Simulation summary

Formula & Symmetry & Case & Functional & Remark & Result & measured \\
\hline
YCl$_3$ & C2/m & 2D sheet, 2 ML & r2SCAN+D3(BJ) & - & cleavage energy 0.16 J/m^2 & - \\
HfGeO$_4$ & I$\bar{4}$m2 & - & DFT (PBEsol) & - & lattice parameter along the a axis 3.811 Å; lattice constant c 10.11 Å; crystallographic density D$_x$ 7.125 g/cc; mean nearest-neighbour distance 1.928 Å; minimum interatomic distance 1.891 Å & - \\
Hf$_2$Ti$_2$NbN$_5$ & Imm2 & (010) face, 8.8 Å thick layer & SevenNet-0 (machine-learned potential) & - & surface energy per unit area 1.19 J/m^2 & - \\
PtPdSi & I-4m2 & (100) surface, 12.1 Å film & DFT (PBEsol) & - & surface energy per unit area 1.47 J/m^2 & - \\
CaZnCu$_4$O$_6$ & Pmm2 & - & optB88-vdW & - & V/N 11.2 Å³/atom & - \\
FeB & - & thin (001)-oriented layer, ca. 7 Å thick & PW91 & - & electronic density of states near the Fermi level (within about 0.2 eV) 0.812 states/eV per atom; spin polarization around the Fermi energy -54.90 %; largest local spin magnetic moment μ$_{spin}$ 1.722 μB & - \\
V$_3$Ga & Cmmm & (010) face, 8.3 Å thick layer & PW91 & - & electronic density of states near the Fermi level (within about 0.2 eV) 1.004 states/eV per atom & - \\
Bi$_2$Sc$_2$S$_3$Te$_3$ & Cm & - & PBE+D3(BJ) & - & formation enthalpy -0.92 eV atom⁻¹ & - \\
Ta$_2$WSi$_6$ & C222 & - & DFT (PBEsol) & - & electronic density of states near the Fermi level (within about 0.2 eV) 0.289 states/eV per atom & - \\
CaBi2O4 & Imma & Si substituting for Bi (4-fold site), 1 in 8 & DFT (r2SCAN) & doubtful & total spin magnetic moment of the cell 0.086 μB; largest local spin magnetic moment μ$_{spin}$ 0.010 μB & - \\
NiAg & P4/mmm & - & DFT (PBEsol) & - & crystallographic density D$_x$ 10.29 g/cc; mean nearest-neighbour distance 2.657 Å; average distance d$_{avg}$ from Ni to the 12 nearest atoms 2.669 Å; average distance d$_{avg}$ from Ag to the 12 nearest atoms 2.669 Å & - \\
MgZn$_2$O$_3$ & P3m1 & biaxially strained by +0.75% in the (0001) plane ({111} in cubic notation) & LAK & - & theoretical largest energy gap near the Fermi level 1.873 eV; theoretical gap between the highest occupied and lowest unoccupied levels 1.873 eV & MgZn2O3 (alloy, P63mc): band gap = 3.99 eV (film, optical transmission) \\